## Cs3Tl2In in No. 139
PBE results
volume: 60.6 Å³ per atom

## GdZnSi in No. 109
r²SCAN results
volume: 20.0 Å³ per atom

## NaAuCd in Pnma
r²SCAN results
volume: 22.8 Å³ per atom

## TlFe(SO4)2 in No. 148
r2SCAN+U results
volume: 14.0 Å³ per atom

## YZnGa in No. 194
r²SCAN results
volume: 20.1 Å³ per atom

## ReOsIr in No. 62
PBE results
volume: 14.5 Å³ per atom

## BaTaS3 in No. 194
r2SCAN+rVV10 results
volume: 23.2 Å³ per atom
expt.: volume 23.31 Å³/atom (diffraction)

## matlockite-type BiOI
rev-vdW-DF2 results
volume: 24.8 Å³ per atom
expt.: volume 24.16 Å³/atom (diffraction)

## Ca2LaNbO6 in No. 4
r²SCAN results
volume: 13.6 Å³ per atom

## Bi2NiO2F4 in No. 139
r²SCAN results
volume: 12.9 Å³ per atom

## PdCl2 in C2/m, no spin
r2SCAN+rVV10 results
volume: 22.9 Å³ per atom
expt.: PdCl2 (Pnnm): volume 23.33 Å³/atom (diffraction)

## Co5O8 in No. 5
r2SCAN+U results
volume: 9.9 Å³ per atom